First-principles data

Cd5Se2Te3 (R3m) by PET-OMAD-S (machine-learned potential) -> formation enthalpy -0.44 eV per atom
orthorhombic ordered Sn₀.₃Ge₀.₃Si₀.₄ (Imm2) by DFT-r2SCAN (remark: doubtful: it includes the strain energy of another functional's geometry) -> formation enthalpy 0.13 eV per atom
rhombohedral CdZnSi₂O₆ (R3) by DFT-PBE -> formation enthalpy -1.99 eV per atom
trigonal PbMnPAs (P3m1) by DFT-PBE -> formation enthalpy 0.20 eV per atom
cubic MgHgF₃ (Pm3̄m) by DFT-PBEsol -> formation enthalpy -2.39 eV per atom
Ti2P2As3Br3 (Cm) by DFT (LDA) -> formation enthalpy -0.58 eV per atom
InN by DFT (LDA) -> formation enthalpy -0.18 eV per atom [expt.: formation enthalpy -4.8 kcal/mol (298 K)]
hexagonal Co₃Pd (P6̄m2) by DFT-r2SCAN (remark: doubtful: it includes the strain energy of another functional's geometry) -> formation enthalpy 0.07 eV per atom
GaBP2 (P-4m2) by DFT (LDA) -> formation enthalpy -0.19 eV per atom
orthorhombic ReNiP (Pnma) by DFT (LDA) -> formation enthalpy -0.35 eV per atom
rhombohedral Mg₄Cd₃O₇ (R3̄m) by DFT-PBEsol (remark: doubtful: it includes the strain energy of another functional's geometry) -> formation enthalpy -1.99 eV per atom
monoclinic Cd₂Sn₃O₈ (C2/m) by DFT (LDA) -> formation enthalpy -1.62 eV per atom
hexagonal ZnS (P6₃/mmc) by DFT (LDA) -> formation enthalpy -0.67 eV per atom [expt.: ZnS (phase not stated): formation enthalpy -206 kJ/mol (298 K)]
hexagonal Ti₂Cr₃Si (P6₃/mmc) by DFT-PBE -> formation enthalpy -0.34 eV per atom
M-YTaO₄ (C2/c) by DFT-PBE -> formation enthalpy -3.32 eV per atom [expt.: formation enthalpy -2067 kJ/mol (powder, 298 K, oxide melt solution calorimetry)]
monoclinic Au₂AgInSn₄ (P2/m) by DFT-r2SCAN -> formation enthalpy -0.01 eV per atom
monoclinic ZrPtS₂Se₂ (P2/m) by SevenNet-0 (machine-learned potential) (remark: doubtful: it includes the strain energy of another functional's geometry) -> formation enthalpy -0.82 eV per atom
orthorhombic HfNb₂WN₄ (Pmm2) by PET-MAD-S 1.6 (machine-learned potential) -> formation enthalpy -1.18 eV per atom
monoclinic Cd₆SSe₅ (Cm) by optB88-vdW -> formation enthalpy -0.65 eV per atom
orthorhombic TaNiH (Amm2) by DFT-PBE -> formation enthalpy -0.02 eV per atom
cubic Ta₄InTe₄Se₄ (F4̄3m) by MACE-MPA-0 (machine-learned potential) -> formation enthalpy -0.57 eV per atom
Ag2PbSnTe4 (I-4) by DFT-PBEsol -> formation enthalpy -0.06 eV per atom
tetragonal HfRuNiSi₂ (I4̄m2) by DFT-PBEsol -> formation enthalpy -0.78 eV per atom
orthorhombic YBi₂ (Cmce) by LAK -> formation enthalpy -0.45 eV per atom
Cs4Mg3MnF12 (R-3m) by PBE+U -> formation enthalpy -3.39 eV per atom
hexagonal Nb₂MoCo₉ (P6₃mc) by DFT-PBE -> formation enthalpy -0.05 eV per atom
ScTiCN (R3m) by DFT-PBE -> formation enthalpy -1.27 eV per atom
cubic Lu₂ZnS₄ (Fd3̄m) by LAK (remark: doubtful: it includes the strain energy of another functional's geometry) -> formation enthalpy -2.02 eV per atom
rhombohedral ordered CuCl₀.₅I₀.₅ (R3̄m) by PET-OMat-S (machine-learned potential) -> formation enthalpy -0.16 eV per atom
wurtzite CuI (P63mc) by DFT-PBE -> formation enthalpy -0.26 eV per atom [expt.: CuI (F-43m): formation enthalpy -67.8 kJ/mol (298.15 K)]
SrSnN2 (P4/nmm) by MACE-MPA-0 (machine-learned potential) -> formation enthalpy -0.30 eV per atom
WMoO6 (P4/mmm) by BLYP (remark: doubtful: it includes the strain energy of another functional's geometry) -> formation enthalpy -2.16 eV per atom